Sc2Te (P-3m1, No. 164); MACE-MPA-0 (machine-learned potential) (remark: without LO-TO splitting); maximum zone-center phonon frequency (no LO-TO splitting): 177 cm-1
BiSbSeTe2 (P2/m, No. 10), under uniaxial strain of +1.5% in the [010] direction; BEEF-vdW (remark: without LO-TO splitting); maximum zone-center phonon frequency (no LO-TO splitting): 159 cm-1
MoAl5 (Amm2, No. 38); HSE06 (remark: without LO-TO splitting); maximum zone-center phonon frequency (no LO-TO splitting): 357 cm-1
RbNa2H3 (Immm, No. 71), under uniaxial strain of +1.5% in the [001] direction; LDA (remark: without LO-TO splitting); maximum zone-center phonon frequency (no LO-TO splitting): 906 cm-1
TiVMoIr (F-43m, No. 216); PBEsol (remark: without LO-TO splitting); maximum zone-center phonon frequency (no LO-TO splitting): 277 cm-1
ε-Ag3Sn (Pmmn), +0.75% uniaxial strain along [010]; PBEsol (remark: without LO-TO splitting); maximum zone-center phonon frequency (no LO-TO splitting): 163 cm-1
MgAg2SnSe4 (P-42m, No. 111), under uniaxial strain of -3% in the [001] direction; PBEsol (remark: without LO-TO splitting); maximum zone-center phonon frequency (no LO-TO splitting): 274 cm-1
Rb4Ta3NbO12 (Im-3m, No. 229); r²SCAN+D3(BJ) (remark: without LO-TO splitting); maximum zone-center phonon frequency (no LO-TO splitting): 848 cm-1
NbCu4 (I4/m, No. 87); r2SCAN (remark: without LO-TO splitting); maximum zone-center phonon frequency (no LO-TO splitting): 247 cm-1
WNiCuAl (F-43m, No. 216); r2SCAN (remark: without LO-TO splitting); maximum zone-center phonon frequency (no LO-TO splitting): 296 cm-1
Zn3Te2Se (Immm, No. 71); vdW-DF2 (remark: without LO-TO splitting); maximum zone-center phonon frequency (no LO-TO splitting): 102 cm-1
3R-AgAlO2; r²SCAN+D4 (remark: without LO-TO splitting); maximum zone-center phonon frequency (no LO-TO splitting): 720 cm-1 [experiment: highest zone-centre phonon 711 cm⁻¹ (3-layer polytype, powder, Raman)]